Computed values

HSE06 hybrid DFT predicts that hexagonal Ba3SrNb2O9 [P63/mmc, #194] has a theoretical energy gap of 4.96 eV.
DD-r²SCANH with spin-orbit coupling gives rhombohedral SrZrN2 [R-3m, #166] a theoretical energy gap of 1.23 eV.
Experiment gives HfSe2 (phase not stated) a band gap of 1.13 eV (single crystal, 298 K, indirect, E perpendicular to c, optical transmission). an optimally tuned hybrid with spin-orbit coupling gives rhombohedral HfSe2 (hafnium diselenide) [R-3m, #166] a theoretical energy gap of 1.23 eV.
HSE06 hybrid DFT predicts that tetragonal K2CuCl5 [I4mm, #107] has a theoretical energy gap of 1.15 eV.
an optimally tuned hybrid with spin-orbit coupling predicts that tetragonal RbAlTe2 [I4/mcm, #140] has a theoretical energy gap of 2.98 eV.
HSE06 hybrid DFT gives orthorhombic Ba4P3 [Pbam, #55] a theoretical energy gap of 1.36 eV.
HSE06 hybrid DFT gives BiInO4 [P2/c] a theoretical energy gap of 1.27 eV.
Measurements on GaP0.5As0.5 (alloy, F-43m) find a band gap of 2.05 eV. r²SCAN+rVV10 predicts that CuPt-ordered Ga2AsP [R3m, #160] has a theoretical energy gap of 1.50 eV.
HSE06 hybrid DFT gives monoclinic SrBe(PO4)F [Cc, #9] a theoretical energy gap of 7.99 eV.
Experiment gives NaBiS2 (alloy, Fm-3m) a band gap of 1.4 eV (nanostructure, optical absorption). DD-r²SCANH with spin-orbit coupling predicts that rhombohedral NaBiS2 (sodium bismuth sulfide) [R-3m, #166] has a theoretical energy gap of 1.75 eV.
HSE06 hybrid DFT predicts that β-Ca2SiO4 [P21/c] has a theoretical energy gap of 6.74 eV.
HSE06 hybrid DFT gives triclinic Sc7NbW12O48 [P1, #1] a theoretical energy gap of 1.12 eV.
Experiment gives ZnCN2 (I-42d) a band gap of 4.32 eV (indirect gap). HSE06 hybrid DFT predicts that tetragonal ZnCN2 (zinc cyanamide) [I-42d, #122] has a theoretical energy gap of 4.85 eV.
Experimentally, CdZn4S5 (alloy, F-43m) has a band gap of 3.25 eV (film, 190 nm, optical absorption). HSE06+D3 gives trigonal CdZn4S5 [P3m1, #156] a theoretical energy gap of 2.66 eV.
GW (G0W0 from r²SCAN) gives trigonal Hf8Si(CN2)3N10 [P-3m1, #164] (start: r²SCAN) a theoretical energy gap of 2.61 eV.
HSE06 hybrid DFT gives triclinic CuSi23O48 [P1, #1] a theoretical energy gap of 2.05 eV.